Calculations on CuScSrTe3 (space group Cmcm) with HSE06, with r2SCAN's spin-orbit correction yield a calculated band gap in the photodiode of 0.76 eV.
With r2SCAN+U, we obtain for nickel orthovanadate (Ni3V2O8) (space group Cmce) a free path beyond which half of the heat is carried at 300 K by the Boltzmann equation in r2SCAN+U of 79.8 nm and a share of the heat-carrying phonons' scattering that is by four-phonon collisions at 300 K by the Boltzmann equation in r2SCAN+U of 3.0 %.
With HSE06, we obtain for CaZnF4 (space group I41/a) (temperature: 300) a lattice thermal conductivity along c at 300 K by the Boltzmann equation in HSE06 of 2.01 W/(m K).
With HSE06, we obtain for Ag2BeS4Si (space group Pc) (carriers: electrons) an electron mass in HSE06, in the lightest direction of 0.25 mₑ, an electron mass in HSE06, in the heaviest direction of 0.33 mₑ, an assured density-of-states mass of the electrons in HSE06 of 0.27 mₑ, a complexity factor of the electrons in HSE06 of 1, an assured complexity factor of the electrons in HSE06 of 1 and a least vertical distance from the electrons' band to the next, near its edge, in HSE06 of 0.62 eV.
With G₀W₀@r2SCAN, we obtain for Co2Ge2Ni (space group Pmma) a lifetime of electrons at 2 eV by G0W0 of 5.7 fs, an inelastic mean free path of electrons at 2 eV by G0W0 of 3.5 nm, an inelastic mean free path of electrons at 5 eV by G0W0 of 1.4 nm, a lifetime of holes at 2 eV by G0W0 of 2.5 fs and an inelastic mean free path of holes at 2 eV by G0W0 of 0.3 nm.
With HSE06, of the electrons alone, at long wavelengths, we obtain for tristrontium aluminate (Sr3Al2O6) (space group C2/c) a birefringence of 0.005 and a refractive index of 1.738. As measured, Sr3Al2O6 (phase not stated) has a refractive index of 1.728 (at 589 nm).
Calculations on CuInP2Se6 (space group R-3) with r2SCAN+rVV10 yield a density of 4.92 g/cm³, an energy above competing phases of 0 meV/atom and a cohesive energy of 3.31 eV/atom.
With r2SCAN, we obtain for Ag2GeSeTe2 (space group Cc) a volume of 28.1 Å³/atom.
With r2SCAN, we obtain for PRaRh (space group P2_13) a shear modulus of 33 GPa and a Young's modulus of 86 GPa.
Calculations on tantalum pentoxide (Ta2O5) (space group Pmmn) with HSE06 yield a magnetic moment of 0.00 μB/atom.
With PET-MAD, anharmonic (SCPH), at 300 K, on a structure that the potential relaxed and DFT didn't, we obtain for BiCd4O(BO3)3 (space group Cm) (temperature: 300) a volume at 300 K by SCPH in a learned potential of 12.37 Å³ per atom. As measured, BiCd4O(BO3)3 (Cm) has a volume of 12.21 Å³/atom (293 K, diffraction).
With r2SCAN's bands fitted to HSE06's (with spin-orbit coupling), we obtain for Cu2Cd3(PO4)4 (space group P1) a band gap of the bands used, in HSE06 with spin-orbit coupling of 1.94 eV.
With r2SCAN, for one domain at 0 K, we obtain for CrInO6Te (space group P321) a size of the longitudinal piezoelectric coefficient d along c of 0.0 pC/N.
Calculations on OSb3Se3 (space group P6_3/m) with r2SCAN+rVV10 yield a magnetic moment of 0.00 μB/atom.
Calculations on ordered Bi2Te1.5S1.5 (space group R3m) with r2SCAN+rVV10 yield a static dielectric constant of 65.0.
With HSE06, we obtain for Ga3In2P3S3 (space group Pmm2) a magnetic moment of 0.00 μB/atom.
Calculations on InLaPt (space group P-62m) with r2SCAN yield a volume of 24.0 Å³/atom.
With r2SCAN, quasi-harmonic to first order, we obtain for As2BaCa2O8 (space group R-3) a mean linear thermal expansion at 300 K by r2SCAN of 14.9 10⁻⁶/K, a mean Grüneisen parameter at 300 K by r2SCAN of 1.63, a thermal pressure coefficient at 300 K by r2SCAN of 3.79 MPa/K, a thermal expansion along a at 300 K by r2SCAN of 10.9 10⁻⁶/K, a thermal expansion along b at 300 K by r2SCAN of 10.9 10⁻⁶/K and a thermal expansion along c at 300 K by r2SCAN of 23.1 10⁻⁶/K.
With r2SCAN, we obtain for Ge2O6Zr (space group P4_2/mnm) a lattice thermal conductivity along a at 300 K by the Boltzmann equation in r2SCAN of 9.01 W/(m K), a lattice thermal conductivity along b at 300 K by the Boltzmann equation in r2SCAN of 9.01 W/(m K), a lattice thermal conductivity along c at 300 K by the Boltzmann equation in r2SCAN of 10.80 W/(m K), a free path beyond which half of the heat is carried at 300 K by the Boltzmann equation in r2SCAN of 14.6 nm, a mean lattice thermal conductivity with one isotope of each element at 300 K by the Boltzmann equation in r2SCAN of 9.81 W/(m K) and a share of the heat-carrying phonons' scattering that is by four-phonon collisions at 300 K by the Boltzmann equation in r2SCAN of 4.3 %.
Calculations on Ge3Sb2O9 (space group P63/m) with HSE06+D3 yield a calculated least direct gap of 4.87 eV, a density of 4.88 g/cm³ and an energy above competing phases of 46 meV/atom.
Calculations on β-aluminum titanate (temperature: 300) with HSE06 yield a share of the heat-carrying phonons' scattering that is by four-phonon collisions at 300 K by the Boltzmann equation in HSE06 of 9.8 % and a free path beyond which half of the heat is carried at 300 K by the Boltzmann equation in HSE06 of 103.7 nm.
Calculations on Ca2Cu6P5 (space group I4/mmm) with r2SCAN, from the Fermi surface yield a mean plasma frequency of 3.04 eV.
With Meep, on r2SCAN+rVV10, we obtain for Y3CBi (space group Cmmm) a wire-grid extinction ratio at 193 nm of 14.2 dB and a wire-grid transmittance at 193 nm of 26 %.
With HSE06, we obtain for Mg2N3Nb (space group C2/c) a calculated least direct gap of 3.09 eV, a density of 4.17 g/cm³ and an energy above competing phases of -131 meV/atom.
Calculations on magnesium sulfite (MgSO3) (space group R-3) with r2SCAN yield a formation energy of -2.02 eV/atom. As measured, MgSO3 (phase not stated) has a formation enthalpy of -241 kcal/mol, or -2.09 eV/atom (298 K).
With r2SCAN+rVV10, we obtain for Co7Ta6 μ phase a calculated band gap of 0.00 eV.
With r2SCAN, we obtain for Ge2Re (space group C2/m) a root-mean-square Fermi velocity of 2.34 10⁵ m/s, a plasma frequency along a of 1.63 eV, a plasma frequency along b of 1.45 eV and a plasma frequency along c of 2.44 eV.
Calculations on Nb2Se3 (space group P21/m) with r2SCAN+rVV10 yield a magnetic moment of 0.00 μB/atom.
With r2SCAN, we obtain for CCo2GaY (space group Cmcm) a formation energy of -0.34 eV/atom.
With Boltzmann equation in r2SCAN, we obtain for ordered MgGeAs1.5P0.5 (space group C2) a share of the lattice thermal conductivity that is tunnelling between modes at 300 K by the Boltzmann equation in r2SCAN of 0.53 %, a ratio of the best direction's lattice thermal conductivity to the worst's at 300 K by the Boltzmann equation in r2SCAN of 1.14, a lattice thermal conductivity in its worst direction at 300 K by the Boltzmann equation in r2SCAN of 13.52 W/(m K), a mean width of the phonons, as a share of their frequency, at 300 K by the Boltzmann equation in r2SCAN of 0.75 % and a mean lattice thermal conductivity at 300 K by the Boltzmann equation in r2SCAN of 14.26 W/(m K).
With HSE06, we obtain for Ga2Te3 (space group Cc) a complexity factor of the electrons in HSE06 of 2.7, an electron mass in HSE06, in the lightest direction of 0.19 mₑ, an electron mass in HSE06, in the heaviest direction of 0.75 mₑ, a least vertical distance from the electrons' band to the next, near its edge, in HSE06 of 0.06 eV, an assured complexity factor of the electrons in HSE06 of 2.7 and an assured density-of-states mass of the electrons in HSE06 of 0.63 mₑ.
With Meep, on r2SCAN with the gap of HSE06, we obtain for lanthanum zirconate (La2Zr2O7) (space group C2/m) an efficiency of a flat lens's zone at 365 nm of 47.3 %.